Simulation summary

At the r2SCAN+rVV10 level, GeSb2Se5 (Pbam, No. 55) shows a volume of 24.9 Å³ per atom. At the r2SCAN+rVV10 level, BiGa2O5 (Pc, No. 7) shows a volume of 11.3 Å³ per atom. According to r2SCAN meta-GGA, ordered Zr0.5Ti0.5O2 (P2/c, No. 13) has a volume of 12.9 Å³ per atom. In experiments on AuBe (P213), the volume is 12.71 Å³/atom (diffraction). At the r2SCAN meta-GGA level, FeSi-type AuBe shows a volume of 12.9 Å³ per atom.